DFT results

Sc5InGaN7 in R3m, Ti substitutional on Sc (Ti_Sc) (site 3 of 5), 6.67% Ti doping by r2SCAN meta-GGA => unit cell dimension a 3.172 angstrom, lattice constant c 54.13 angstrom, mean dopant–neighbour distance over the 6 closest atoms 2.165 angstrom, volumetric strain based on volume per atom -1.043 %
GaAl2P3 in P31m, (10-10) surface, 11.6 Å slab by HSE06 hybrid DFT => surface energy 0.82 J/m2
FeCo5Al4, (110)-cut slab, ~8 Å thick by vdW-DF2 => theoretical bandgap 0.00 eV
Pb4SnSe2Te3 in I4mm, (100) surface, 6.7 Å slab by DFT (PBEsol) => surface energy 0.45 J/m2
Sr2OTe in Cmcm, (110) surface, 12.2 Å film by HSE06 hybrid DFT => surface energy 0.63 J/m2
SrTe in P63/mmc, (10-10) surface, 4.0 Å slab by r2SCAN meta-GGA => theoretical bandgap 2.21 eV [observed: bulk SrTe (Fm-3m): smallest direct gap = 3.6 eV (optical spectroscopy)]
Rh4Pt5Zn in P4/mmm by HSE06 hybrid DFT => density of electronic states g(E) within roughly 0.2 eV on either side of the Fermi level 0.900 states/eV per atom
MgCdTe2 in R3m, Bi substitutional on Mg (Bi_Mg) (site 1 of 2), 1 out of 8 by optPBE-vdW => net spin magnetic moment per cell 0.977 μ_B, largest atomic spin magnetic moment 0.328 μ_B